First-principles data

Compound & Space group & System & observed & Method & Remark & Result \\
\hline
CsCl-type PdCu & - & (100) slab & - & r2SCAN & - & surface energy σ 1.90 J/m2 \\
CaCu6In6 & Immm & (010) surface & - & r2SCAN & - & surface energy σ 0.88 J/m2 \\
Zr5InPb3 & P6_3/mcm, #193 & - & - & r2SCAN & - & magnetic moment per atom 0.00 μ_B/atom \\
Hf3Nb2Ga3 & P63/mcm & (10-10) surface & - & r2SCAN & - & surface energy σ 2.12 J/m2 \\
KBePO4 & Pna2_1, #33 & - & - & r2SCAN & - & degree of flatness of the equilibrium particle shape 1.02; Wulff area ratio A_{hkl}/A_total for the dominant form 23 %; mean specific surface energy of the Wulff polyhedron 0.67 J/m2 \\
Zr2TcOs & Fm-3m, #225 & - & - & r2SCAN & - & magnetic moment per atom 0.00 μ_B/atom \\
MnP-type PdGe & Pnma & dilute Ga solute & - & r2SCAN & - & gallium heat of solution -0.65 eV; solution energy of Ga at the solubility limit -0.07 eV; ΔV_rel(Ga) -1.4 Å³ \\
Mg3TeO6 & R3 & - & Mg3TeO6 (rhombohedral Mg3TeO6 type, R-3): density = 4.47 g/cm³ (X-ray density) & r²SCAN+rVV10 & - & crystallographic density Dx 4.72 g/cm³; cohesive energy of the solid 4.89 eV per atom \\
Cu3MgFe2O8 & R-3m, #166 & - & - & r²SCAN+U+rVV10 & - & crystallographic density Dx 5.35 g/cm³; energy relative to the most stable decomposition products 20 meV/atom; DOS at EF 0.29 per eV per atom \\
La2InTe & P4/mmm & - & - & r2SCAN & - & bulk modulus B0 53 GPa \\
ordered Mg0.25Cd0.25Zn0.5Se & I-42m, #121 & - & - & a hybrid's calculation of manganese's light (HSE06 ΔSCF on r²SCAN+U's structure, scaled to measurement) & - & Eem(Mn²⁺) 2.169 eV \\
ordered AgGaSe1.5S0.5 & C2, #5 & - & - & r2SCAN & - & bulk modulus B0 52 GPa \\
Zr4CoAg & P4/mcc, #124 & (310) slab, treated as non-magnetic & - & r2SCAN & - & surface energy σ 1.60 J/m2 \\
Ti5Te8 & C2/m, #12 & (11-1) slab & - & r2SCAN & - & VBM depth below vacuum 4.79 eV \\
InGaSe3 & P6_1, #169 & - & - & r2SCAN & - & rigidity modulus 17 GPa; Young's modulus E 42 GPa \\
SrY15Pt16P16 & Fmm2, #42 & - & - & r2SCAN & - & magnetic moment per atom 0.00 μ_B/atom \\
wurtzite CdTe & - & C_i & - & r²SCAN+rVV10 & with the framework broken & binding energy of a single interstitial C atom -4.96 eV \\
SrMg4In8 & I4/mmm & (100) surface & - & r2SCAN & on the SrIn4 side of (100), next to In and Sr & activation barrier Ea for H2(ads) dissociation calculated with the r2SCAN functional 1.02 eV; Ea(H2(g) dissociative adsorption, r2SCAN) 0.931 eV; r2SCAN dissociative adsorption energy of H2 (adjacent fragments) 0.74 eV; r2SCAN saddle-point energy for H2 dissociation 0.93 eV \\
Hf5Te & C2/m & no spin & - & r2SCAN & - & volume per atom 22.2 Å3/atom \\
KLiZnO2 & C2/m & - & - & HSE06 & - & calculated band gap 3.96 eV \\
Nb3Ga & P4_2/n, #86 & (110) slab & - & r²SCAN+rVV10 & - & surface energy σ 2.19 J/m2 \\
Zr3Ru3Ge2B & P-62m, #189 & (10-12) slab & - & r2SCAN & - & surface energy σ 2.20 J/m2 \\
Ba3In4Bi4 & C2/m & - & - & r²SCAN+rVV10 & - & bulk modulus B0 34 GPa \\
AgZn2AlSe4 & I-42m, #121 & - & - & r²SCAN+rVV10 & - & Wulff shape elongation 1; degree of flatness of the equilibrium particle shape 1.009; Wulff area ratio A_{hkl}/A_total for the dominant form 47 %; mean specific surface energy of the Wulff polyhedron 0.56 J/m2; E_form (5 nm NP) -0.655 eV per atom; sphericity Ψ of the equilibrium particle shape 0.93 \\
Pd23AuSb12Te12 & R3, #146 & - & - & r2SCAN & - & formation energy per atom -0.38 eV per atom \\
Lu4Hf3O12 & P-1, #2 & - & - & r2SCAN & - & bulk modulus B0 185 GPa \\
Fe2HfAl & Fm-3m, #225 & - & - & r2SCAN & - & spin polarization of the current (negative for minority spin) 0.00 %; lowest intraband plasma frequency over all polarization directions 2.75 eV; max. eigenvalue of the ωp tensor 2.75 eV; electron mean free path–resistivity product λρ_0 15.1 10⁻¹⁶ Ω m²; ρ × λ (best axis) 15.1 10⁻¹⁶ Ω m²; (ρλ)_max (worst axis) 15.1 10⁻¹⁶ Ω m² \\
Ta5Ga3B & P63/mcm & - & - & r2SCAN & - & bulk modulus B0 207 GPa \\
ThAuAl2 & Cmcm, #63 & - & - & r2SCAN & - & magnetic moment per atom 0.00 μ_B/atom \\
TaNi3Pt4 & I4/mmm, #139 & - & - & r2SCAN & - & volume per atom 13.8 Å3/atom \\
CuNbO3 & C2/m, #12 & (001) slab, atoms: as cut & - & r2SCAN & - & semilocal ionization energy 4.58 eV; electron affinity (semilocal DFT) 3.35 eV \\
Tb & Fm-3m & - & Tb (phase not stated): saturation moment per atom = 9.34 μB (ground state) & r2SCAN & 4f moments left out & magnetic moment per atom 0.00 μ_B/atom \\